Calculated properties

At the a learned potential, on a structure that the potential relaxed and DFT didn't level, La<sub>2</sub>Mn<sub>2</sub>O<sub>7</sub> (Fd-3m, no. 227) shows a V<sub>MLIP</sub> (MLIP-relaxed geometry, not DFT-relaxed) of 12.22 Å³/atom, a MLIP formation energy (MLIP-relaxed structure, no DFT relaxation) of -2.738 eV/atom and a machine-learned force field energy above the hull of competing phases (MLFF-optimised geometry, not optimised by DFT) of 93 meV per atom.
According to r2SCAN, CoNi5Al2 (I4/mmm) has a theoretical energy gap of 0.00 eV.
According to r2SCAN, As<sub>2</sub>S<sub>9</sub> (R32, no. 155) has a B<sub>0</sub> of 4 GPa.
According to r2SCAN, Al<sub>2</sub>GeO<sub>5</sub> (C2/c, no. 15) has a crystallographic density D<sub>x</sub> of 4.75 g/cm³, an energy relative to competing phases of 24 meV per atom and a cohesive energy (E<sub>coh</sub>) of 5.88 eV/atom.
According to r2SCAN+rVV10, H2SiCO (P-62m) has a net magnetic moment μ of 0.00 μB per atom.
At the r2SCAN level, FeGaBSe4 (I-4) shows a formation energy from the elements of -0.38 eV/atom.
At the DD-r2SCANH with spin-orbit coupling level, AgCu<sub>2</sub>TaSe<sub>4</sub> (P-42m, no. 111) shows a theoretical energy gap of 2.39 eV.
According to r2SCAN, the (0 1 0) Gd<sub>7</sub>HfV<sub>7</sub>SiO<sub>32</sub> surface (I222, no. 23) has a surface energy per unit area of 0.93 J m⁻².
According to PBEsol, Pd<sub>6</sub>SiTe<sub>2</sub> (P-62m, no. 189) has a net magnetic moment μ of 0.00 μB per atom.
According to HSE06, Cd<sub>2</sub>TeS (I-42d, no. 122) has a theoretical lowest direct bandgap of 1.59 eV and a theoretical E<sub>g</sub> (with SOC) of 1.45 eV.
According to r2SCAN+U, Ni<sub>7</sub>FeGe<sub>8</sub>Te<sub>8</sub>O<sub>48</sub> (P-3, no. 147) has an elastic shear modulus of 80 GPa and a modulus of elasticity in tension of 205 GPa.
According to r2SCAN+U, CuBeO2 (P42/mmc) has a crystallographic density D<sub>x</sub> of 4.98 g/cm³ and an energy relative to competing phases of 30 meV per atom.
At the r2SCAN level, BeGa2N2 (Cm) shows a net magnetic moment μ of 0.00 μB per atom.
According to derived from HSE06, and from the study of doping limits (r2SCAN+rVV10, against HSE06's band edges), Na<sub>3</sub>ScGe<sub>2</sub>Se<sub>6</sub> (C2, no. 5) has an energy difference between the n-type and p-type doping limits of 0.52 eV.
According to r2SCAN, NaCu3O4 (Pm-3n) has a formation energy from the elements of -0.93 eV/atom.
At the r2SCAN level, the (1 0 0) rock-salt TiC surface (slab: large) shows an energy of hydrogen adsorption with the regularized-restored SCAN (r²SCAN) functional of -0.52 eV.
At the r2SCAN level, Hf<sub>9</sub>C<sub>6</sub>As<sub>4</sub> (P-3m1, no. 164) shows an elastic shear modulus of 114 GPa and a modulus of elasticity in tension of 284 GPa.
At the r2SCAN level, Ta<sub>2</sub>Ir<sub>2</sub>GaAs (I-42d, no. 122) shows an elastic shear modulus of 79 GPa and a modulus of elasticity in tension of 210 GPa.
According to r2SCAN, GaAlAs<sub>2</sub>O<sub>8</sub> (P-1, no. 2) has an elastic shear modulus of 139 GPa and a modulus of elasticity in tension of 350 GPa.
According to r2SCAN+rVV10, the (0 0 1) Na<sub>3</sub>SbO surface (Cm, no. 8) has a surface energy per unit area of 0.41 J m⁻².
According to HSE06, MgZnBe<sub>2</sub>Te<sub>4</sub> (Pc, no. 7) has a theoretical energy gap of 2.89 eV.
At the r2SCAN level, KLa<sub>3</sub>Hf<sub>4</sub>Sb<sub>2</sub>Te<sub>2</sub>O<sub>24</sub> (P-3, no. 147) shows a crystallographic density D<sub>x</sub> of 6.37 g/cm³, an energy relative to competing phases of 47 meV per atom and a cohesive energy (E<sub>coh</sub>) of 5.93 eV/atom.
According to r2SCAN, Ca5AlSiSb (Ima2) has an average formation energy E<sub>f</sub> for a vacancy set of 1.14 eV.
According to r2SCAN+U, ZnB2O4 (I-4) (no spin) has a formation energy from the elements of -2.40 eV/atom.
According to PBEsol, RbAgTe (P213) has a theoretical lowest direct bandgap of 1.21 eV and a theoretical E<sub>g</sub> (with SOC) of 0.87 eV.
At the r2SCAN level, Ra<sub>5</sub>Nb<sub>10</sub>O<sub>19</sub> (I4/mmm, no. 139) shows a crystallographic density D<sub>x</sub> of 8.07 g/cm³, an energy relative to competing phases of 18 meV per atom, a cohesive energy (E<sub>coh</sub>) of 6.44 eV/atom and an electronic density of states at the Fermi level N(E<sub>F</sub>) of 0.16 per eV per atom.
At the r2SCAN level, V4Mn5Co (P4/m) shows a formation energy from the elements of -0.21 eV/atom.
At the HSEsol level, Si<sub>6</sub>O<sub>11</sub>S<sub>2</sub> (C2, no. 5) shows a formation energy from the elements of -2.63 eV/atom.
At the HSE06 level, ZrIrAl (P-62m, no. 189) shows a crystallographic density D<sub>x</sub> of 10.01 g/cm³ and an energy relative to competing phases of 16 meV per atom.
At the r2SCAN+rVV10 level, ZnAlSbTe (Pmn2<sub>1</sub>, no. 31) shows an elastic shear modulus of 28 GPa and a modulus of elasticity in tension of 72 GPa.
Experiment gives HfI4 (C2/c) a volume of 40.23 Å³/atom (diffraction). According to r2SCAN+rVV10, HfI<sub>4</sub> (C2/c, no. 15) has a volume per atom of 40.3 Å³/atom.
At the r2SCAN level, TaCu<sub>3</sub>Po<sub>3</sub>Se (R3m, no. 160) shows a crystallographic density D<sub>x</sub> of 8.30 g/cm³, an energy relative to competing phases of 15 meV per atom and a cohesive energy (E<sub>coh</sub>) of 3.78 eV/atom.